C3 Nb1 Si1 W1 in P3m1
functional: r²SCAN-L
density of states within about 0.4 eV of the Fermi level: 0.413 states/eV per atom

La1 Li1 Pt1 Sn1 in F-43m, Ag atom occupying a Pt lattice site, 1 in 8
functional: r²SCAN+SOC
substitution energy: 1.85 eV

C3 Ca2 Na2 O9 in Amm2, B atom occupying a C lattice site (site 1 of 2), 1 in 6
functional: HSE06
computed widest gap near the Fermi level: 4.601 eV
computed gap between filled and empty levels: 1.858 eV
net spin moment of the cell: 1 μB
largest spin moment on one atom: 0.352 μB
experimental value: undoped C3 Ca2 Na2 O9 (Amm2): optical gap = 6.05 eV (powder, UV cutoff edge in diffuse reflectance)

Hf1 S2 Se2 Ti1 in P2/m
functional: r²SCAN+D3(BJ)
lattice constant a: 5.973 Å
lattice constant b: 3.580 Å
lattice constant c: 6.195 Å
density: 5.622 g/cm³
mean distance to the nearest neighbour: 2.501 Å
β of the conventional cell: 90.79 °

Cu1 In1 O6 Si2 in R3
functional: PBEsol
computed widest gap near the Fermi level: 1.101 eV
computed gap between filled and empty levels: 0.271 eV

Ba8 Ga2 Zn1 in C2/m
functional: PBEsol
lattice constant a: 20.43 Å
lattice constant b: 5.710 Å
lattice constant c: 7.859 Å
density: 4.928 g/cm³
mean distance to the nearest neighbour: 3.366 Å
β of the conventional cell: 106.7 °

Ge1 Mg2 O6 Si1 in P2<sub>1</sub>/c
functional: r2SCAN
formation energy: -2.55 eV/atom

Ba1 Mg1 S2(100) surface in Pnma, 7.1 Å film
functional: HISS+SOC
ionization potential: 6.05 eV

Ga2AlB2As5 in Cm, (010) surface, 5.6 Å film
functional: HSE06
computed smallest direct gap: 0.822 eV

SrGeF6 in R-3m, (11-20) surface, 3.6 Å film
functional: optB88-vdW
electron affinity: 3.44 eV

MnSi2 in I4/mmm, (001) surface, 14.6 Å film
functional: r2SCAN
remark: doubtful
orbital moment of the most magnetic element: 0.005 μB

Ga2 In5 Se2 Te5 in P1
functional: HSE06
density of states within about 0.4 eV of the Fermi level: 0.361 states/eV per atom

Zr3Ag5, (110) film, about 7 Å thick
functional: HSE06
work function: 4.08 eV

Mg1 O8 Zn7 in C2, neutral Zn vacancy (site 1 of 4), 32-atom cell
functional: WC
net spin moment of the cell: 1.927 μB
largest spin moment on one atom: 0.332 μB

Cl1 F1 Hf1 O6 P2 in P3m1
functional: SevenNet-0+D3(BJ) (machine-learned potential)
volume: 15.9 Å³/atom

Hf5 Te4 in I4/m, Ru atom occupying a Hf lattice site (12-fold site), 1 in 15
functional: vdW-DF-cx
density of states within about 0.4 eV of the Fermi level: 0.634 states/eV per atom